First-principles data

Calculations on NiSb₄Te₇ (P3̄m1) (2 GPa) with r²SCAN+rVV10 yield a cell volume per atom of 28.4 Å³ per atom.
With r²SCAN, we obtain for InSnCu₂ (P3̄m1) (P3̄m1 configuration, 75% heteroatomic pairs) a cell volume per atom of 18.5 Å³ per atom.
As measured, Ti3Ir (Pm-3n) has a volume of 15.64 Å³/atom (diffraction). Calculations on A15 Ti₃Ir (Pm3̄n) with HSE yield a cell volume per atom of 15.5 Å³ per atom.
Calculations on Ti₅Pt₄NiGe₅ (R3m) (3 GPa) with r²SCAN yield a cell volume per atom of 16.7 Å³ per atom.
Calculations on Rh₂NiAl₄ (R3̄m) (biaxially strained by -3% in the (0001) plane) with GGA-PBEsol yield a cell volume per atom of 13.6 Å³ per atom.
Calculations on TlInB₂O₆ (R3̄) (biaxially strained by -1% in the (112̄0) plane) with GGA-PBEsol yield a cell volume per atom of 10.8 Å³ per atom.
With SevenNet-l3i5+D3(BJ) (machine-learned potential), we obtain for C₁₆H₁₀ZnN₄O₂ (P1̄) (uniaxial strain ∥ [100]: -2.4%) a cell volume per atom of 9.3 Å³ per atom.
Calculations on CsKGe₂Sb₂ (P3m1) with r²SCAN yield a cell volume per atom of 34.3 Å³ per atom.
With GGA-PBEsol, we obtain for Li₂YbYF₈ (I4̄) a cell volume per atom of 11.5 Å³ per atom.
Calculations on MnRuGe (P6₃/mmc) with r²SCAN (remark: doubtful) yield a cell volume per atom of 14.1 Å³ per atom.
Experiment gives YAuPb (F-43m) a volume of 25.39 Å³/atom (diffraction). With HSE, we obtain for YAuPb (P63/mmc) a cell volume per atom of 24.5 Å³ per atom.
When Cu2CdSiS4 (Pmn21) at ambient pressure is measured, the volume is 19.24 Å³/atom (diffraction). Calculations on wurtz-stannite Cu₂CdSiS₄ (7.5 GPa) with GGA-PBEsol yield a cell volume per atom of 17.4 Å³ per atom.
Calculations on HfTaC2 (R-3m) (-1% biaxial strain in the (10-10) plane) with rev-vdW-DF2 yield a cell volume per atom of 11.4 Å³ per atom.
With r²SCAN, we obtain for Pd₄AsN₇ (R3) a cell volume per atom of 12.1 Å³ per atom.
Calculations on Pb₃Ge₅Se₂Te₆ (Cm) (uniaxial strain ∥ [100]: -0.5%) with PET-OMat-S (machine-learned potential) yield a cell volume per atom of 30.1 Å³ per atom.
With PET-OMat-S (machine-learned potential), we obtain for FeSi-type ZrSb a cell volume per atom of 22.9 Å³ per atom.
Calculations on Rb2MnBr4 (Fmmm) (+1% uniaxial strain along [001]) with GGA-PBEsol yield a cell volume per atom of 33.2 Å³ per atom.
With HSE, we obtain for SrB₂PtO₆ (R3̄) (biaxially strained by -1.2% in the (0001) plane) a cell volume per atom of 11.4 Å³ per atom.
With mBEEF, we obtain for ZnBi2 (P-3m1) a cell volume per atom of 27.2 Å³ per atom.
Calculations on BiCsSe2 (R-3m) with GGA-PBEsol yield a cell volume per atom of 33.0 Å³ per atom.
Calculations on LiAuH2 (R-3m) with GGA-PBEsol yield a cell volume per atom of 10.0 Å³ per atom.
With GGA-PBEsol, we obtain for Ta₆MoW₄Cu (Imm2) a cell volume per atom of 16.3 Å³ per atom.
With r²SCAN, we obtain for Co₅Mo₃ (P4/mmm) (remark: not the ground state) a cell volume per atom of 12.6 Å³ per atom.
Calculations on WAl₈ (I4/mmm) (biaxially strained by +2% in the (001) plane) with PET-OMat-S (machine-learned potential) yield a cell volume per atom of 16.4 Å³ per atom.